Simulation summary

Within EAM (force field), Mg5Au3 in I4/mcm is found to have an average volume per atom of 20.3 A^3/atom.

Li₁₁MgNi₄Ag₂ in Cm was studied in r2SCAN meta-GGA, where its average volume per atom equals 14.0 A^3/atom.

In4GaAs5 in I-4 was studied in GGA-PBEsol, where its average volume per atom equals 27.0 A^3/atom.

Ca₂Pt₃Cu in R-3m was studied in DFT-LDA, where its average volume per atom equals 17.2 A^3/atom.

La₄RuIr in Cmmm was studied in PET-OMat-S (machine-learned potential), where its average volume per atom equals 33.1 A^3/atom.

YSiTe₃ in P-31m was studied in MACE-MPA-0+D3(BJ) (machine-learned potential), where its average volume per atom equals 32.0 A^3/atom.

K₅H₄F in Immm was studied in r2SCAN+rVV10, where its average volume per atom equals 21.1 A^3/atom.

Ti₂NbGe₆ in C222 was studied in GGA-PBEsol, where its average volume per atom equals 15.6 A^3/atom.

Within r2SCAN meta-GGA, ScCo₂Sn in P4/mmm is found to have an average volume per atom of 15.0 A^3/atom. Experiment gives ScCo2Sn (Fm-3m) a volume of 14.81 Å³/atom (diffraction).

Within r2SCAN+SOC, Y₃GeC in Cmcm is found to have an average volume per atom of 22.3 A^3/atom.

PbO2 in Pnma was studied in GGA-PBEsol, where its average volume per atom equals 13.4 A^3/atom. Experiment gives PbO2 (P42/mnm) a volume of 13.88 Å³/atom (diffraction).

K₂O in P-3m1 was studied in B3PW91, where its average volume per atom equals 33.7 A^3/atom. In experiments on K2O (Fm-3m), the volume is 22.22 Å³/atom (diffraction).